ScAuSSe (R3m, No. 160) by DFT (PBE) => D<sub>calc</sub> 7.085 g/cm3, average distance from each atom to its closest neighbor 2.657 angstrom, lattice parameter a 3.960 angstrom, length of lattice vector c 18.27 angstrom, average nearest-neighbor distance at the 6-coordinate Sc site 2.700 angstrom
IrPd3Si4 (P4mm) by DFT (PBE) => D<sub>calc</sub> 9.044 g/cm3, average distance from each atom to its closest neighbor 2.461 angstrom, lattice parameter a 3.366 angstrom, length of lattice vector c 10.11 angstrom, average nearest-neighbor distance at the 6-coordinate Ir site 2.506 angstrom
Ga<sub>6</sub>N<sub>5</sub>P (P3m1, No. 156) by DFT (PBEsol) => D<sub>calc</sub> 5.699 g/cm3, average distance from each atom to its closest neighbor 1.980 angstrom, lattice parameter a 3.273 angstrom, length of lattice vector c 16.31 angstrom, avg. 1NN shell distance (Ga site) 1.977 angstrom
Ga2ScB3As6 (P3m1) by DFT (PBE) => D<sub>calc</sub> 4.849 g/cm3, average distance from each atom to its closest neighbor 2.246 angstrom, lattice parameter a 3.668 angstrom, length of lattice vector c 19.59 angstrom, avg. 1NN shell distance (As site) 2.329 angstrom
AlPtW<sub>6</sub> (Pm-3, No. 200), +1% isotropic strain within the (001) plane by DFT (PBE) => D<sub>calc</sub> 17.12 g/cm3, average distance from each atom to its closest neighbor 2.567 angstrom, smallest first-neighbour distance of tungsten 2.465 angstrom, longest W bond length in the first coordination shell 3.099 angstrom, lattice strain perpendicular to the (001) planes -0.479 %
VW<sub>3</sub>Si<sub>8</sub> (P2/m, No. 10) by r2SCAN meta-GGA => D<sub>calc</sub> 8.652 g/cm3, average distance from each atom to its closest neighbor 2.564 angstrom, lattice parameter a 4.503 angstrom, b-axis lattice constant 4.511 angstrom, length of lattice vector c 7.815 angstrom, conventional unit-cell parameter β 90.15 deg
wurtzite GaAs by DFT (PBEsol) => D<sub>calc</sub> 5.293 g/cm3, average distance from each atom to its closest neighbor 2.449 angstrom, lattice parameter a 3.991 angstrom, length of lattice vector c 6.579 angstrom, average nearest-neighbor distance at the 4-coordinate As site 2.452 angstrom; vs measured: a = 3.989, c = 6.564 Å (powder); GaAs (zincblende, F-43m): density = 5.31 g/cm³ (300 K)
ZrCrCN (P4/mmm, No. 123) by DFT (PBEsol) => D<sub>calc</sub> 6.631 g/cm3, average distance from each atom to its closest neighbor 2.181 angstrom, lattice parameter a 3.085 angstrom, length of lattice vector c 4.454 angstrom, average nearest-neighbor distance at the 6-coordinate Zr site 2.196 angstrom
Sn<sub>2</sub>Mn<sub>3</sub>Re<sub>3</sub> (Pm, No. 6) by DFT-LDA => D<sub>calc</sub> 14.07 g/cm3, average distance from each atom to its closest neighbor 2.512 angstrom, lattice parameter a 5.258 angstrom, b-axis lattice constant 4.146 angstrom, length of lattice vector c 5.385 angstrom, conventional unit-cell parameter β 104.9 deg
Ta<sub>2</sub>YLuO<sub>8</sub> (P2, No. 3) by DFT (PBEsol) => D<sub>calc</sub> 8.815 g/cm3, average distance from each atom to its closest neighbor 1.972 angstrom, lattice parameter a 5.065 angstrom, b-axis lattice constant 5.382 angstrom, length of lattice vector c 5.243 angstrom, conventional unit-cell parameter β 96.49 deg
AlGa<sub>2</sub>In<sub>2</sub>P<sub>5</sub> (C2, No. 5), C2 ordered phase by r2SCAN meta-GGA => D<sub>calc</sub> 4.084 g/cm3, average distance from each atom to its closest neighbor 2.412 angstrom, lattice parameter a 5.625 angstrom, b-axis lattice constant 28.33 angstrom, length of lattice vector c 5.623 angstrom, conventional unit-cell parameter β 90.04 deg
TiSn3O8 (Pmmm) by DFT (PBEsol) => D<sub>calc</sub> 7.041 g/cm3, average distance from each atom to its closest neighbor 2.140 angstrom, lattice parameter a 3.502 angstrom, b-axis lattice constant 5.009 angstrom, length of lattice vector c 7.151 angstrom, average nearest-neighbor distance at the 8-coordinate Ti site 2.124 angstrom